Computed values

MgScPt (space group I4mm)
functional: HSE06
elastic tensor component C13: 63.25 GPa
elastic tensor component C33: 95.99 GPa
elastic tensor component C44: 55.88 GPa
Voigt-Reuss-Hill Poisson ratio ν_VRH: 0.287
isotropic aggregate VP: 4.284 km/s
transverse elastic wave velocity in the polycrystal: 2.343 km/s

orthorhombic Sc2SnTe4 (space group #65)
functional: r2SCAN+SOC
N(E) within ~0.2 eV of EF: 0.368 states/eV per atom

monoclinic Pb6S5 (space group #12)
functional: PBEsol
remark: without LO-TO splitting
maximum zone-center phonon frequency (no LO-TO splitting): 229 cm⁻¹

orthorhombic Li3RhO4 (space group #65), (010)-plane biaxial strain: +2%
functional: PET-OMat-S (machine-learned potential)
average volume per atom: 9.2 Å^3/atom

rhombohedral K2H6PbO6 (space group #148)
functional: LDA
average ε∞: 3.068
n∞ (orientational average): 1.752
birefringence (ne − no): 0.047

rhombohedral ordered Mg0.5Hg0.5Se (space group #166)
functional: LDA
enthalpy of formation: -0.56 eV per atom

trigonal HfPd2P2 (space group #164)
functional: PBEsol
wavenumber of the lowest-lying optical phonon at the Brillouin zone centre (negative if imaginary): 116.7 cm⁻¹
ab-plane electron-phonon resistivity at 300 K: 21.94 μΩ·cm
phonon-limited resistivity along the c axis at 300 K: 20.33 μΩ·cm
total EPC strength λ: 0.590
electronic MFP λe (T = 300 K): 4.378 nm

BeCu2GeSe4 (space group I-42m)
functional: PBEsol
average volume per atom: 20.0 Å^3/atom

In3Ga2Al2Sb7 (space group I-4m2)
functional: PBEsol
G_Hill: 24.82 GPa
Hill-averaged Young's modulus: 63.41 GPa
elastic tensor component C11: 85.01 GPa
elastic tensor component C12: 21.77 GPa
elastic tensor component C13: 36.12 GPa
elastic tensor component C33: 69.38 GPa

cubic YbPdAu4 (space group #216)
functional: HSE06
theoretical VBM–CBM gap: 0.00 eV

tetragonal ZrNi2Si2 (space group #139)
functional: PBEsol
ρ0 × λ (∥ c): 7.108 10⁻¹⁶ Ω m²

tetragonal FeCo2AlC (space group #123)
functional: MACE-MPA-0 (machine-learned potential)
enthalpy of formation: -0.23 eV per atom

rock-salt magnesium selenide
functional: PBEsol0
theoretical VBM–CBM gap: 3.28 eV
measured: MgSe (zinc blende, F-43m): band gap 4.05 eV (300 K)

La2Ni3Ge (space group P-6m2), +0.5% biaxial strain in the (0001) plane
functional: PBEsol
remark: without LO-TO splitting
maximum zone-center phonon frequency (no LO-TO splitting): 243 cm⁻¹

ScIn3Se6 (space group R3)
functional: TASK
theoretical minimum direct band gap: 1.632 eV

hexagonal TaWPt6 (space group #187)
functional: r²SCAN
enthalpy of formation: -0.49 eV per atom

SnSi3 (space group Fmm2)
functional: SCAN
theoretical VBM–CBM gap: 0.31 eV

orthorhombic La2PtGa (space group #38)
functional: r²SCAN
compression modulus: 67 GPa

cubic CdAl2 (space group #225)
functional: HSE06
wavenumber of the lowest-lying optical phonon at the Brillouin zone centre (negative if imaginary): 189.3 cm⁻¹

monoclinic Y3LuB4 (space group #8), (001)-plane biaxial strain: +1.6%
functional: r²SCAN
wavenumber of the lowest-lying optical phonon at the Brillouin zone centre (negative if imaginary): 111.0 cm⁻¹

trigonal CuIr2 (space group #164)
functional: PET-OMat-S (machine-learned potential)
elastic tensor component C44: 108.3 GPa
Voigt-Reuss-Hill Poisson ratio ν_VRH: 0.279
isotropic aggregate VP: 4.959 km/s
transverse elastic wave velocity in the polycrystal: 2.747 km/s
θD^el: 379.7 K

rhombohedral BeZnSTe (space group #160), uniaxial strain ∥ [0001]: +0.8%
functional: HSE06
theoretical VBM–CBM gap: 1.69 eV

tetragonal WNi4 (space group #87)
functional: PET-OMAD-S (machine-learned potential)
average volume per atom: 11.3 Å^3/atom
measured: volume 11.67 Å³/atom (diffraction)

rhombohedral Pb3SnO6 (space group #148), uniaxial strain ∥ [11-20]: -1%
functional: r2SCAN+rVV10
E_strain: 0.471 meV atom⁻¹
σ (uniaxial, tension positive): -0.905 GPa

β-MoO3 (space group P21/c)
functional: PBEsol
Γ-point frequency of the computational cell's topmost phonon branch: 1012 cm⁻¹

Zr2Ti2PbP (space group I4mm)
functional: HSE06
enthalpy of formation: -0.73 eV per atom

cadmium telluride, uniaxial strain ∥ [110]: +4.5%
functional: SCAN+rVV10
average volume per atom: 34.8 Å^3/atom
measured: unstrained CdTe (F-43m): volume 34.01 Å³/atom (diffraction)

tetragonal ordered Sc0.5Al0.5N (space group #115), ε_biax = +2% in the (001) plane, all other strains zero
functional: PET-OMat-S+D3(BJ) (machine-learned potential)
E_strain: 10.50 meV atom⁻¹
half-trace of the in-plane stress tensor (compression negative): 6.568 GPa

tetragonal SrRh2B2N (space group #139)
functional: HSEsol
theoretical VBM–CBM gap: 0.00 eV

orthorhombic In2Ga3AsSb4 (space group #44)
functional: PET-OMat-S (machine-learned potential)
enthalpy of formation: -0.14 eV per atom

rhombohedral CsKSe (space group #166)
functional: r²SCAN
me*: 0.35 m₀

orthorhombic Rb2ZnSe2 (space group #72)
functional: r2SCAN0+SOC
theoretical VBM–CBM gap: 3.97 eV